WSSe in #187, at 4.5 GPa | PBE+D3(BJ) (remark: without LO-TO splitting) | highest Γ-point phonon frequency 441 cm-1; vs measured: WSSe (Janus 2H-type monolayer, P3m1): highest zone-centre phonon 420 cm⁻¹ (monolayer, 298 K, Raman)
Ga2O3 in P-3m1 | DFT-PBE | density 5.297 g/cm^3 | mean nearest-neighbour (NN) spacing 1.969 Å | lattice parameter a 3.031 Å | cell parameter along the c axis 7.388 Å | mean distance d_avg of the 7 nearest atoms from the Ga site 2.212 Å; vs measured: Ga2O3 (hexagonal): density 6440 kg/m³, or 6.44 g/cm³
thiogallate-type cadmium thioaluminate, +2.4% biaxial strain in the (110) plane | DFT-PBEsol | atomic volume 23 Å3/atom; vs measured: unstrained CdAl2S4 (I-4): volume 22.82 Å³/atom (diffraction)
hafnium ditelluride in #164 | optB88-vdW | D(E) averaged from about 0.2 eV below to about 0.2 eV above E_F 0.191 states/eV per atom | Fermi-surface average of v_F 3.792 10⁵ m/s